Calculated properties

When Ga substituting for Ge in GeSi2 (space group P63/mmc) (1 in 12) is calculated with DFT-HSE06 (remark: doubtful: it includes the strain energy of another functional's geometry), the energy of substitution is 0.4 eV.

We ran HISS on Na incorporated on the Sr sublattice (10-fold site) in rhombohedral strontium orthovanadate (Sr<sub>3</sub>V<sub>2</sub>O<sub>8</sub>) (space group R-3m, rhombohedral) (site fraction 1/6) and found that its calculated maximum gap around the Fermi energy is 4.045 eV, its calculated energy gap between occupied and unoccupied states is 0.056 eV, its total magnetization of the cell is 1 μB and its highest spin moment of any atom is 0.327 μB. Measurements on undoped Sr3V2O8 (rhombohedral, R-3m) find an optical gap of 3.85 eV (fundamental absorption boundary, optical absorption).

When a sheet of Sb2S3 (space group P21/c) (4 layers) is calculated with HSE06+D3, the calculated lowest direct band-gap energy E<sub>dir</sub> is 2.675 eV. In the lab, bulk Sb2S3 (Pnma) shows a smallest direct gap of 1.72 eV (single crystal, direct, optical absorption).

When a neutral H interstitial defect in orthorhombic Al<sub>6</sub>CuNi<sub>4</sub>Rh (space group Amm2, orthorhombic) (supercell size: 24 atoms) is calculated with DFT-HSE06, the N(E) within ~0.4 eV of E<sub>F</sub> is 0.258 states/eV per atom.

When O incorporated on the F sublattice (site 1 of 6) in triclinic AgPdF<sub>6</sub> (space group P-1, triclinic) (site fraction 1/36) is calculated with SevenNet-0 (machine-learned potential) (remark: doubtful), the energy of substitution is 2.1 eV.

We ran DFT-PBEsol on the (100) face of tetragonal InNi<sub>2</sub>La<sub>2</sub> (space group P4/mbm, tetragonal) (3.8 Å thick) and found that its calculated VBM–CBM gap is 0.0 eV. Experiment gives bulk InNi2La2 (tetragonal Mo2FeB2 type, P4/mbm) a band gap of 0 eV (metallic, no gap).

When monoclinic ordered HfSSe<sub>0.5</sub>Te<sub>0.5</sub> (space group Pm, monoclinic) is calculated with r2SCAN+D3(BJ), the V/N is 25 Å^3/atom.

We ran GFN1-xTB (tight binding) on Te incorporated on the Se sublattice in tetragonal NbTiSe (space group P4/nmm, tetragonal) (site fraction 1/8) and found that its N(E) within ~0.4 eV of E<sub>F</sub> is 2.576 states/eV per atom.

We ran DFT-HSE06 on the (100) face of orthorhombic Zn<sub>2</sub>MoHf<sub>2</sub> (space group Cmmm, orthorhombic) (5.4 Å thick) and found that its calculated VBM–CBM gap is 0.0 eV.

We ran HSE12s on the (0001) face of hexagonal YH<sub>3</sub>O<sub>3</sub> (3.5 Å thick) and found that its calculated VBM–CBM gap is 6.3 eV.

We ran PET-OMat-S (machine-learned potential) on the neutral Al vacancy (next to 1 N) in monoclinic Al<sub>3</sub>Ga<sub>4</sub>N<sub>3</sub>P<sub>4</sub> (space group Cm, monoclinic) (42-atom supercell, referenced to the pure elements) and found that its formation energy E<sub>f</sub> is 3.6 eV.

We ran DFT (LDA) on W incorporated on the Hg sublattice in cinnabar (mercury sulfide) (site fraction 1/12) and found that its calculated maximum gap around the Fermi energy is 0.344 eV and its calculated energy gap between occupied and unoccupied states is 0.000 eV. When undoped HgS (cinnabar (alpha), P3121) is measured, the band gap is 2.1 eV (direct).

When the (11-20) surface of InAl2 (space group P-3m1) (6.0 Å film) is calculated with DFT-PBEsol (remark: doubtful), the N(E) within ~0.2 eV of E<sub>F</sub> is 0.508 states/eV per atom.

When a neutral Zn vacancy in CaZn4Si3 (space group P4/mmm) (32-atom cell, from the pure elements) is calculated with r2SCAN+rVV10, the formation energy E<sub>f</sub> is 0.4 eV.

When monoclinic PdPtTe<sub>2</sub>Se<sub>2</sub> (space group Pc, monoclinic) is calculated with DFT-r2SCAN, the ΔE<sub>f</sub> is -0.3 eV atom⁻¹.

We ran DFT (LDA) on Pd substituting for Zr in ZrS (space group P4/nmm) (1 in 16) (remark: doubtful: it includes the strain energy of another functional's geometry) and found that its energy of substitution is 1.7 eV.

We ran DFT-r2SCAN on W incorporated on the Al sublattice (site 2 of 2) in D022 niobium trialuminide (site fraction 1/27) and found that its a is 3.850 angstrom, its c is 8.564 angstrom, its average of the 12 shortest interatomic distances from the doping site is 2.801 angstrom and its volumetric strain based on volume per atom is 0.654 %.

When the neutral P vacancy (site 1 of 3) in orthorhombic Al<sub>7</sub>P<sub>6</sub>As (space group Imm2, orthorhombic) (supercell size: 28 atoms) is calculated with DSH, the calculated energy gap between occupied and unoccupied states is 0.000 eV.

We ran rev-vdW-DF2 on Ba2Al4Si3Ge (space group C222) and found that its N(E) within ~0.4 eV of E<sub>F</sub> is 0.333 states/eV per atom.

We ran DFT-HSE06 on the (100) surface of In2Ga3As2Sb3 (space group Imm2) (8.6 Å film) (remark: doubtful: it includes the strain energy of another functional's geometry) and found that its surface energy is 0.5 J m-2.

When monoclinic ordered Ba<sub>0.5</sub>Ca<sub>1.5</sub>PdO<sub>3</sub> (space group C2, monoclinic) is calculated with DFT-r2SCAN, the mass density is 5.439 g/cc, the avg. NN distance r<sub>NN</sub> is 2.132 angstrom, the a is 5.266 angstrom, the unit-cell parameter b is 12.55 angstrom, the c is 5.273 angstrom and the cell angle beta (conventional cell) is 97.03 degrees.

When the neutral Pd vacancy in a sheet of palladium selenite (PdSeO<sub>3</sub>) (40-atom supercell, referenced to the pure elements) is calculated with MACE-MPA-0 (machine-learned potential) (remark: doubtful: it relaxed to a cell whose proportions differ from the given one's by over 8%), the formation energy E<sub>f</sub> is 1.6 eV.

We ran DFT-PBEsol on a neutral Pt-on-Rh antisite in cubic PtRhGe (space group F-43m, cubic) (24-atom supercell, referenced to the pure elements) and found that its formation energy E<sub>f</sub> is 0.0 eV.

We ran DFT-r2SCAN on monoclinic V<sub>2</sub>AgNaO<sub>4</sub>F<sub>4</sub> (space group P2/c, monoclinic) and found that its calculated maximum gap around the Fermi energy is 1.981 eV and its calculated energy gap between occupied and unoccupied states is 1.981 eV.